DFT results

We ran r²SCAN+rVV10 on SnCs₂ICl₃ [No. 39] and found that its energy of formation is -1.73 eV/atom.
When OsLuSrH₇ [No. 156] is calculated with r2SCAN, the net moment is 0.00 μB/atom.
When Sr3Pb4Te7 [R3] is calculated with HSE06, the theoretical band gap is 2.18 eV.
When Ag₂Sr₂I [No. 166] is calculated with r²SCAN+rVV10, the energy of formation is -0.75 eV/atom.
When Cu₄Ba₂Li₅ [No. 160] is calculated with r2SCAN, the energy of formation is 0.00 eV/atom.
We ran r2SCAN on InNi₂Tm [No. 225] and found that its density is 10.28 g/cm³, its energy above competing phases is 68 meV/atom and its states at Fermi level is 0.59 per eV per atom.
We ran r2SCAN on AlMo₃Hf₃As₂ [No. 189] (remark: the magnetic order is undecided) and found that its largest atomic moment is 0.35 μB, its magnetisation is 0.00 T, its size of the spin polarisation at Fermi level is 0.0 % and its lead of parallel spins over the best other order is -0.8 meV per magnetic atom.
We ran LDA on Mo3C2 [Pmn21] and found that its depth of absorption at 30.4 nm by TDDFT is 7.5 nm, its depth of absorption at 58.4 nm by TDDFT is 5.8 nm, its reflectance at 30.4 nm by TDDFT is 2.56 % and its reflectance at 58.4 nm by TDDFT is 32.4 %.
We ran r²SCAN+rVV10 on H₂OF₃ [No. 5] and found that its volume is 10.2 Å³/atom.
We ran r2SCAN on BeBaSiO₄ [No. 8] (remark: without LO-TO splitting) and found that its top optical phonon is 977 cm-1.
We ran r2SCAN on Ti₂Li₂CO₂ [No. 166] and found that its volume is 9.0 Å³/atom.
We ran r²SCAN with spin-orbit coupling on SnSb₂Te₄ [No. 166] and found that its inversion energy by r2SCAN (negative if inverted) is -0.21 eV.
When scandium(III) bromide (ScBr₃) [No. 194] is calculated with HSE06+D3, the net moment is 0.00 μB/atom.
Measurements on ScTe (hexagonal, P63/mmc) find a density of 5.65 g/cm³ (298 K). When scandium monotelluride (ScTe) [No. 129] is calculated with r²SCAN+rVV10, the density is 5.71 g/cm³, the energy above competing phases is 59 meV/atom, the cohesive energy is 4.66 eV/atom and the states at Fermi level is 0.61 per eV per atom.
When HfO₅C₄ [No. 83] is calculated with r²SCAN+rVV10, the static permittivity is 23.8.
When KCsSe₃ [No. 36] is calculated with r²SCAN, of the electrons alone, at long wavelengths, the birefringence is 0.595 and the refractive index is 2.225.
We ran an independent-particle absorption spectrum (r²SCAN, shifted to r²SCAN+rVV10's gap) on SrSnSeS [P4mm] (gap: own, wavelength: 589, thickness: 500) and found that its theoretical height of the onset of absorption above the band gap is 0.15 eV, its spread of the onset of absorption between polarisations is 0.61 eV, its absorption coefficient at 589 nm is 48.19 per μm, its limiting solar efficiency of a film 500 nm thick is 0.8 %, its refractive index at 589 nm is 3.46 and its birefringence at 589 nm is 0.563.
When PuCl3 (P63/m) is measured, the volume is 24.99 Å³/atom (diffraction). We ran r2SCAN on plutonium(III) chloride (PuCl₃) [No. 176] and found that its volume is 25.5 Å³/atom.
We ran r2SCAN on NiCo₂Si₆ [No. 164] and found that its volume is 12.6 Å³/atom.
We ran r²SCAN+rVV10 on LiCu₅BeBF₁₆ [No. 1] (remark: the magnetic order is undecided) and found that its magnetisation is 0.05 T and its lead of parallel spins over the best other order is -9 meV per magnetic atom.
When Zr₂CaI₄Cl₂ [No. 164] (temperature: 300) is calculated with r²SCAN+rVV10, the share of the heat-carrying phonons' scattering that is by four-phonon collisions at 300 K by the Boltzmann equation in r2SCAN is 8 % and the free path beyond which half of the heat is carried at 300 K by the Boltzmann equation in r2SCAN is 43.4 nm.
Experimentally, LiPF6 (R-3) has a formation enthalpy of -2296 kJ/mol (298.15 K). When lithium hexafluorophosphate (LiPF₆) [No. 148] is calculated with r²SCAN+rVV10, the energy of formation is -3.00 eV/atom.
We ran r2SCAN on Be₃AuSc₃Si₂ [No. 63] and found that its volume is 15.3 Å³/atom.
When niobium diphosphide (NbP₂) [No. 12] is calculated with r²SCAN+rVV10, the net moment is 0.00 μB/atom.